DFT-HSE06 predicts that triclinic C9H13Cl2N3O4PtS (P-1) has a calculated minimum vertical gap between the valence and conduction bands of 2.65 eV, a calculated E_gap with SO coupling of 2.61 eV and a calculated smallest same-k valence-to-conduction gap with SOC of 2.62 eV. DFT-HSE06 gives Na3InBr6 (P-31c) a calculated minimum vertical gap between the valence and conduction bands of 4.12 eV, a calculated E_gap with SO coupling of 3.96 eV and a calculated smallest same-k valence-to-conduction gap with SOC of 3.96 eV. DFT-HSE06 predicts that PdCrSnO6 (P42nm) has a calculated minimum vertical gap between the valence and conduction bands of 2.33 eV and a calculated E_gap with SO coupling of 2.25 eV. DFT-HSE06 gives rhombohedral Tl2Zn3RuF12 (R-3m) a calculated minimum vertical gap between the valence and conduction bands of 2.60 eV. DFT-HSE06 gives orthorhombic BaCuScTe3 (Cmcm) a calculated minimum vertical gap between the valence and conduction bands of 1.26 eV, a calculated E_gap with SO coupling of 0.60 eV and a calculated smallest same-k valence-to-conduction gap with SOC of 1.01 eV. DFT-HSE06 gives monoclinic CdTa(BF4)F6 (P21/c) a calculated minimum vertical gap between the valence and conduction bands of 8.32 eV, a calculated E_gap with SO coupling of 8.24 eV and a calculated smallest same-k valence-to-conduction gap with SOC of 8.24 eV. DFT-HSE06 predicts that trigonal LiTlOsBr6 (P-31c) has a calculated minimum vertical gap between the valence and conduction bands of 1.52 eV. DFT-HSE06 predicts that cubic TiMnNiAl (F-43m) has a calculated minimum vertical gap between the valence and conduction bands of 0.92 eV, a calculated E_gap with SO coupling of 0.48 eV and a calculated smallest same-k valence-to-conduction gap with SOC of 0.92 eV. DFT-HSE06 predicts that Ag2ZnMnO4 (P2/m) has a calculated minimum vertical gap between the valence and conduction bands of 1.97 eV. DFT-HSE06 gives rhombohedral (CH6N3)(BF4) (R3m) a calculated minimum vertical gap between the valence and conduction bands of 7.40 eV and a calculated E_gap with SO coupling of 7.35 eV. Measurements on it find an optical gap of 6.42 eV (UV transmission cut-off edge). DFT-HSE06 predicts that Rb2SrNpS4 (P2/m) has a calculated minimum vertical gap between the valence and conduction bands of 2.65 eV. DFT-HSE06 predicts that orthorhombic Ag2MnSnTe4 (Pmn21) has a calculated minimum vertical gap between the valence and conduction bands of 0.96 eV and a calculated E_gap with SO coupling of 0.84 eV. DFT-HSE06 gives C18H17N3O (P21) a calculated minimum vertical gap between the valence and conduction bands of 3.73 eV and a calculated E_gap with SO coupling of 3.71 eV. DFT-HSE06 gives cubic Rb3HTe (Pm-3m) a calculated minimum vertical gap between the valence and conduction bands of 3.56 eV, a calculated E_gap with SO coupling of 3.32 eV and a calculated smallest same-k valence-to-conduction gap with SOC of 3.32 eV. r2SCAN+rVV10 gives monoclinic C12H12NO2P (P21) a calculated minimum vertical gap between the valence and conduction bands of 3.92 eV. DFT-HSE06 predicts that tetragonal FeIn2Te4 (I-42m) has a calculated minimum vertical gap between the valence and conduction bands of 1.48 eV and a calculated E_gap with SO coupling of 1.48 eV. r2SCAN+rVV10 predicts that orthorhombic CsRb2AlBi2 (Ibam) has a calculated minimum vertical gap between the valence and conduction bands of 0.35 eV and a calculated E_gap with SO coupling of 0.17 eV. DFT-r2SCAN predicts that trigonal Tl2TcF6 (P-3m1) has a calculated minimum vertical gap between the valence and conduction bands of 2.82 eV and a calculated E_gap with SO coupling of 2.70 eV. DFT-HSE06 gives orthorhombic NaAgPbCl4 (Imma) a calculated minimum vertical gap between the valence and conduction bands of 4.38 eV, a calculated E_gap with SO coupling of 3.77 eV and a calculated smallest same-k valence-to-conduction gap with SOC of 3.93 eV. DFT-HSE06 predicts that tetragonal NiSb2O4 (P42/mbc) has a calculated minimum vertical gap between the valence and conduction bands of 3.18 eV and a calculated E_gap with SO coupling of 2.99 eV. DFT-HSE06 gives trigonal KBiVBr6 (P-31c) a calculated minimum vertical gap between the valence and conduction bands of 3.10 eV and a calculated E_gap with SO coupling of 2.14 eV. DFT-r2SCAN gives monoclinic Li4PdIrO6 (C2) a calculated minimum vertical gap between the valence and conduction bands of 0.30 eV. DFT-HSE06 gives triclinic C13H15IO4 (P1) a calculated minimum vertical gap between the valence and conduction bands of 4.83 eV, a calculated E_gap with SO coupling of 4.77 eV and a calculated smallest same-k valence-to-conduction gap with SOC of 4.82 eV. DFT-HSE06 gives rhombohedral CsBe2ScF8 (R-3) a calculated minimum vertical gap between the valence and conduction bands of 8.55 eV and a calculated E_gap with SO coupling of 8.49 eV.